Calculated properties

r2SCAN meta-GGA run on monoclinic Sn₂Mg₂PAs₃ [C2], tellurium-for-phosphorus substitution (Te_P), 1 in every 4 substituted finished: a-axis length = 13.44 Å, lattice parameter b = 6.100 Å, unit-cell edge length c = 6.082 Å, mean dopant–neighbour distance over the 4 closest atoms = 2.850 Å, lattice volume change on a per-atom basis = 2.980 %
r2SCAN meta-GGA run on trigonal Ti₅Ge₃ [P3̄1m], gallium-for-germanium substitution (Ga_Ge), 1 in every 18 substituted finished: a-axis length = 7.550 Å, unit-cell edge length c = 5.199 Å, mean dopant–neighbour distance over the 11 closest atoms = 2.761 Å, lattice volume change on a per-atom basis = 0.105 %
r2SCAN meta-GGA run on monoclinic molybdenum diarsenide [C2/m], calcium-for-molybdenum substitution (Ca_Mo), Ca doping level: 8.33% finished: a-axis length = 9.170 Å, lattice parameter b = 3.351 Å, unit-cell edge length c = 7.785 Å, mean dopant–neighbour distance over the 11 closest atoms = 2.921 Å, lattice volume change on a per-atom basis = 2.536 %
r2SCAN+rVV10 run on ZrSe3 [P21/m], Fe substituting for Zr, 1 in 8 finished: a-axis length = 5.396 Å, lattice parameter b = 3.760 Å, unit-cell edge length c = 9.580 Å, mean dopant–neighbour distance over the 8 closest atoms = 2.791 Å, lattice volume change on a per-atom basis = 0.106 %
r2SCAN meta-GGA run on GaAl3PAs3 [Amm2] finished: a-axis length = 3.979 Å, lattice parameter b = 7.954 Å, unit-cell edge length c = 11.24 Å
r2SCAN meta-GGA run on C40 TaSi2 [P6422] finished: a-axis length = 4.779 Å, unit-cell edge length c = 6.555 Å, density = 9.111 g/cc, average nearest-neighbor distance = 2.566 Å, shortest interatomic distance d_min = 2.548 Å; vs measured: a = 4.781, c = 6.567 Å (single crystal, single-crystal X-ray diffraction), density = 9.07 g/cm³ (hexagonal, X-ray density)
r2SCAN meta-GGA run on trigonal Sc₃C₂ [P3̄m1] finished: a-axis length = 3.366 Å, unit-cell edge length c = 8.479 Å
r2SCAN meta-GGA run on Mg2AuAg [P4/mmm] finished: a-axis length = 4.627 Å, unit-cell edge length c = 3.306 Å
HSE06 hybrid DFT run on triclinic Zn₂CdMg₃Te₆ [P1] finished: a-axis length = 4.497 Å, lattice parameter b = 9.027 Å, unit-cell edge length c = 10.10 Å
r2SCAN meta-GGA run on rhombohedral Ni₄Pd₃ [R3m] finished: a-axis length = 2.649 Å, unit-cell edge length c = 43.91 Å, density = 10.34 g/cc, average nearest-neighbor distance = 2.528 Å, shortest interatomic distance d_min = 2.431 Å
r2SCAN meta-GGA run on ZnGa2SiAs4 [I-42m], Cd substituting for Ga, 1 in 10 finished: a-axis length = 5.657 Å, unit-cell edge length c = 11.16 Å, mean dopant–neighbour distance over the 4 closest atoms = 2.584 Å, lattice volume change on a per-atom basis = 0.992 %
r2SCAN meta-GGA run on orthorhombic Zn₇BeTe₈ [Amm2], mercury-for-zinc substitution (Hg_Zn) (site 1 of 4), 1 in every 14 substituted finished: a-axis length = 8.609 Å, lattice parameter b = 8.608 Å, unit-cell edge length c = 12.16 Å, mean dopant–neighbour distance over the 4 closest atoms = 2.792 Å, lattice volume change on a per-atom basis = 1.406 %